DFT results

1. VW2N3 (R32, no. 155), R32 order with 42% unlike pairs: PBE (remark: doubtful: it includes the strain energy of another functional's geometry) enthalpy of formation -0.67 eV per atom
2. CaCr4S8 (R-3m, no. 166), no spin: PBE (remark: doubtful) mean density of states in a window of roughly ±0.4 eV centred on EF 0.934 states/eV per atom
3. ordered Cd0.2Hg0.2Zn0.6S (R3m, no. 160), -0.8% biaxial strain in the (0001) plane: PBEsol CBM effective mass 0.12 m₀
4. Sc2GaN3 (C2/m, no. 12), -1% uniaxial strain along [100]: PET-MAD-S 1.6 (machine-learned potential) ΔE vs. the undeformed cell 1.298 meV per atom, uniaxial stress (+ tensile, − compressive) -3.886 GPa
5. marcasite-type RuAs2, -0.75% uniaxial strain along [010]: PBEsol (remark: without LO-TO splitting) ω_max(Γ) 309 cm^-1
6. TiHfCN (P4/mmm), -0.8% biaxial strain in the (100) plane: SevenNet-l3i5 (machine-learned potential) ΔE vs. the undeformed cell 2.592 meV per atom, mean in-plane stress σ∥ (positive = tensile) -4.680 GPa
7. Cu2ZnSiSe4 (I-4): PBEsol Hill-averaged shear modulus GH 30.94 GPa, polycrystalline Young's modulus (Hill) 81.45 GPa, C11 100.6 GPa, C12 59.58 GPa, C13 61.41 GPa
8. Ba2TiSnO6 (Pmm2): PET-OMAD-S (machine-learned potential) mean atomic volume 13.4 Å³ per atom
9. W4S2Se3Te3 (P3m1): rVV10 (remark: without LO-TO splitting) ω_max(Γ) 376 cm^-1
10. Pd2Au3Ag (C2/m, no. 12), +1% biaxial strain in the (001) plane, other dimensions held: PBEsol theoretical band gap 0.00 eV
11. Bi2WO6 (Aea2): SevenNet-0 (machine-learned potential) mean atomic volume 14.5 Å³ per atom; vs experiment: Bi2WO6 (Pca21): volume = 13.55 Å³/atom (diffraction)
12. cubic GaAs, on the lattice of AlAs: LDA theoretical direct band gap 0.396 eV; vs experiment: unstrained GaAs (cubic, F-43m): band gap = 1.35 eV
13. NiSi2 (Fm-3m, no. 225), +1.2% biaxial strain in the (001) plane: PBE mean density of states in a window of roughly ±0.2 eV centred on EF 0.306 states/eV per atom, ⟨vF⟩ 6.810 10⁵ m/s, ΔE vs. the undeformed cell 1.467 meV per atom, mean in-plane stress σ∥ (positive = tensile) 1.579 GPa
14. C3Si5 (R3m, no. 160): PBEsol enthalpy of formation 0.19 eV per atom
15. Na2MnF4 (I4/mmm, no. 139): PBEsol largest local spin magnetic moment μ_spin 4.464 μB
16. Cu3AsS4 (P-43m): PBE enthalpy of formation 0.06 eV per atom; vs experiment: Cu3AsS4 (phase not stated): formation enthalpy = -172.2 kJ/mol (298 K, EMF)
17. Ba2BiTaO6 (Amm2, no. 38): r2SCAN mean atomic volume 16.9 Å³ per atom
18. MnCoPtNi5 (Immm, no. 71): PET-OMat-S (machine-learned potential) enthalpy of formation -0.09 eV per atom
19. rock-salt GeC: GFN1-xTB (tight binding) mean atomic volume 10.6 Å³ per atom
20. Cr2OTeI2 (Pmm2, no. 25): HSE06 net magnetic moment μ 1.03 Bohr magnetons per atom
21. ordered AgGa0.5Al0.5S2 (I-4, no. 82), +1.6% biaxial strain in the (001) plane: PET-OMAD-S (machine-learned potential) ΔE vs. the undeformed cell 1.994 meV per atom, mean in-plane stress σ∥ (positive = tensile) 0.854 GPa
22. CdMn3Te4 (P-3m1), at 1.5 GPa: PBEsol largest local spin magnetic moment μ_spin 4.308 μB
23. PbSnSe2 (Pmmm), on the lattice of PbSnS2: PBEsol theoretical band gap 0.00 eV
24. GeNbO4 (R-3m, no. 166): MACE-MPA-0 (machine-learned potential) bulk modulus B 204 GPa
25. RhRu2 (P-3m1): PBE mean density of states in a window of roughly ±0.2 eV centred on EF 1.087 states/eV per atom, ⟨vF⟩ 5.208 10⁵ m/s
26. NiO (P4/nmm, no. 129): r2SCAN+rVV10 mean atomic volume 10.2 Å³ per atom; vs experiment: NiO (Fm-3m): volume = 9.11 Å³/atom (diffraction)
27. Pd3Au3Sn2 (R-3m, no. 166): PBE mean atomic volume 18.1 Å³ per atom
28. Ti2Pt2GeSi (Pmn21): LDA (remark: doubtful: the average over energy may be far from the value at the Fermi level itself, and can even change the other way) mean density of states in a window of roughly ±0.4 eV centred on EF 0.468 states/eV per atom
29. B3 AgBr, +1% biaxial strain in the (001) plane: PBE minimum optical phonon frequency ω_min at the Γ point (imaginary modes negative) 93.10 cm^-1
30. InAlGaAs3 (Cm, no. 8): PBE (remark: doubtful: the gap is so narrow that the bands may be inverted) hole effective mass mh* harmonically averaged over directions 0.077 m₀
31. B2 IrAl: r2SCAN mean atomic volume 13.4 Å³ per atom
32. Ba2ZrPbO6 (P4/mmm, no. 123), +1.2% biaxial strain in the (001) plane: PBEsol lattice strain Δd/d0 of the (001) planes -0.639 %